DFT results

crystal  symmetry  case  expt.  method  remark  result
Pb3SeTe2  Cmmm  external pressure of 4 GPa  -  PET-OMat-S (machine-learned potential)  -  mean atomic volume 28.1 Å³/atom
ordered SrZn2Ge0.5Si1.5  P-4m2  -  -  OFR2  -  mean atomic volume 19.0 Å³/atom
ordered Sn0.5Si2.5C  Pmm2  [010]–[100] shear strain: +3.6%  -  PBEsol  -  reflectivity at 589 nm 65.01 %; n(589 nm) 3.392; extinction coefficient κ (λ = 589 nm) 4.414; n(193 nm) 0.798; extinction coefficient κ (λ = 193 nm) 2.615
Sc3ZnS  Cmcm  -  -  r²SCAN  -  mean atomic volume 20.0 Å³/atom
ZrRuMnAl  F-43m  +0.8% uniaxial strain along [001]  -  PET-OMat-S (machine-learned potential)  -  mean atomic volume 15.3 Å³/atom
V3MoC4  I4/mmm  -  -  HISS  doubtful: it includes the strain energy of another functional's geometry  configurational energy (P4/mmm ordering taken as zero) -4.408 meV atom⁻¹
Ba2BiBr  R-3m  -  -  PBEsol  -  ΘD (elastic) 141.9 K
Rb2WClI2Br3  Fmm2  -  -  optB86b-vdW  -  calculated E_gap 0.00 eV
NbW3S7Te  P3m1  -  -  GFN1-xTB (tight binding)  -  stiffness matrix element C33 110.6 GPa; stiffness matrix element C44 4.12 GPa; Hill-averaged Poisson ratio 0.319
NaHg2GaSe3S  Cm  -  -  PET-OMat-S (machine-learned potential)  -  mean atomic volume 28.3 Å³/atom
MnCoFe2  P4/mmm  ε_[001] = +0.75%, uniaxial  -  PBEsol  -  a 2.759 Å; lattice constant c 5.684 Å; density 8.656 g/cm3; nearest-neighbor distance averaged over all atoms 2.412 Å; shortest bond length from Co to its first coordination sphere 2.417 Å; d_max from Co to its first coordination shell 2.417 Å
AgCu2AsS4  Pmn21  -  -  HSE06  -  calculated E_gap 1.35 eV
C14H18Br2At2N2  P-1  -  -  r2SCAN+D4  doubtful  mh* (harmonic average over directions) 2.589 m_0
CH3N3O2S  P-1  ε_[001] = +1%, uniaxial  -  r2SCAN+D3(BJ)  doubtful  mh* (harmonic average over directions) 4.630 m_0
AlMo5W3  Imm2  -  -  EAM (force field)  -  Hill-averaged shear modulus GH 110.6 GPa; aggregate Young's modulus Y (VRH) 290.8 GPa; Hill-averaged Poisson ratio 0.314; longitudinal sound speed in the polycrystalline material 5.778 km s⁻¹; speed of sound (shear waves, polycrystal) 3.006 km s⁻¹; ΘD (elastic) 397.9 K
Li2MgCdAs2  P-4m2  -  -  PBEsol  without LO-TO splitting  highest optical phonon frequency at Γ 373 cm⁻¹
Cr2WCo5  Cmmm  -  -  AM05  -  density of states N(E) averaged over approximately EF ± 0.2 eV 1.245 states/eV per atom; largest single-site spin moment (m_max) 0.001 μB
FeCoPd6  P4/mmm  (001)-plane biaxial strain: -2.25%  -  PBEsol+DMFT  -  maximum dynamically screened moment of a d shell in the paramagnetic state 3.000 μB; largest unscreened (instantaneous) d-shell local moment 3.115 μB
CuFeBr2I2  P1  -  -  MACE-MPA-0 (machine-learned potential)  -  Hill-averaged shear modulus GH 4.43 GPa; aggregate Young's modulus Y (VRH) 10.64 GPa; Hill-averaged Poisson ratio 0.200; longitudinal sound speed in the polycrystalline material 1.724 km s⁻¹; speed of sound (shear waves, polycrystal) 1.055 km s⁻¹; ΘD (elastic) 104.0 K
YNi2Mg3  P6/mmm  -  -  PBEsol+DMFT  -  maximum dynamically screened moment of a d shell in the paramagnetic state 0.037 μB; largest unscreened (instantaneous) d-shell local moment 0.893 μB; ratio of the quasiparticle effective mass to the band mass 1.113
Ca2Ni4AgSb3  P-4m2  -  -  PBEsol  -  formation energy per atom -0.47 eV per atom
Na2NiSnO4  P2/m  ↑↑↓ spin order  -  HSE06  -  largest single-site spin moment (m_max) 1.704 μB; energy measured from the state obtained with initially parallel spins -1.699 meV per Ni atom
C19Cr2Fe3O19Sb2  P-1  -  volume 16.67 Å³/atom (293 K, diffraction)  r2SCAN+rVV10  -  mean atomic volume 15.2 Å³/atom
gamma TiAl  -  -  -  r²SCAN  -  density of states N(E) averaged over approximately EF ± 0.2 eV 0.792 states/eV per atom; average vF 4.092 10⁵ m/s